Computed values

Q: What does r2SCAN+rVV10 give for the (0001) surface of Ba3MgS3Cl2 [P63/mcm]?
A: The valence band maximum below the vacuum level is 5.5 eV.

Task: estimate the vdW-DF-cx result for tetragonal Tl₂SrF₄ [I4/mmm].
Answer: net spin moment 0.0 μB/atom

Task: estimate the DFT-r2SCAN result for the monoclinic NbMoAs₂S₄ (001) surface [P2/m].
Answer: surface energy γ 0.0 J/m²

Q: What does VASP (PBEsol with hybrid band edges) give for Be-doped GaAs (10^18.45 cm⁻³) grown at 900 °C with an anion share of 0.4 (remark: in holes, at the solubility limit)?
A: The log₁₀ of the upper limit on doping in cm⁻³ is 19.99.

Q: What does DFT-HSE06 give for zinc-blende BePo [F4̄3m]?
A: The E_form is -0.2 eV atom⁻¹.

Task: estimate the DFT code (r2SCAN) result for GaSe, doped with 10^16 cm⁻³ Cd and 10^16 cm⁻³ O, grown at 900 °C with anion share 1.
Answer: common logarithm of the number of holes per cubic centimeter 15.96, acceptor level above the valence band maximum 0.124 eV, common logarithm of the solubility per cubic centimeter 18.03 and thermodynamic supersaturation -0.549 eV

Q: What does VASP (r2SCAN) give for Si doped with 1.3×10¹⁴ cm⁻³ As under −0.4% strain (remark: the next with an even envelope)?
A: The splitting ΔE to the next level is 9.74 meV.

Task: estimate the r2SCAN+rVV10 result for orthorhombic KAgCa₂Cl₆ [Pmc2₁].
Answer: mass density 2.81 g/cm^3, energy above the convex hull of competing phases 31 meV per atom and cohesive energy per atom 3.90 eV atom⁻¹

Q: What does DFT-r2SCAN give for PuNi5 [P6/mmm]?
A: The mass density is 11.16 g/cm^3, the energy above the convex hull of competing phases is -38 meV per atom, the cohesive energy per atom is 4.64 eV atom⁻¹ and the DOS at the Fermi level is 0.92 per eV per atom.
When it is measured, the density is 10.8 g/cm³ (CaZn5 type, X-ray).

Task: estimate the DFT-r2SCAN result for Sr3BeO3Te [P63/mmc].
Answer: E_form -2.7 eV atom⁻¹

Task: estimate the DFT-r2SCAN result for cubic ScRu₃C [Pm3̄m].
Answer: E_form -0.3 eV atom⁻¹

Task: estimate the r2SCAN+rVV10 result for tetragonal RbPb₂Br₅ [I4/mcm].
Answer: mass density 5.88 g/cm^3, energy above the convex hull of competing phases -22 meV per atom and cohesive energy per atom 3.13 eV atom⁻¹

Task: estimate the DFT-HSE06 result for rhombohedral ThNF [R3̄m].
Answer: calculated E_g 3.3 eV
As measured, it has a band gap of 3.0 eV (approximate experimental value).

Task: estimate the r2SCAN+rVV10 result for CdBr [P-3m1].
Answer: calculated E_g 1.9 eV

Task: estimate the DFT-r2SCAN result for tetragonal ThUSb₂ [P4/mmm].
Answer: volume 32 Å³ per atom

Q: What does VASP (PBE) give for BAs (3C polytype, 20 µm layer, dopant conc. 2E+15 cm⁻³) (remark: an upper limit)?
A: The log₁₀ of the tunnelling current density J_t at the breakdown voltage is -20 A/cm².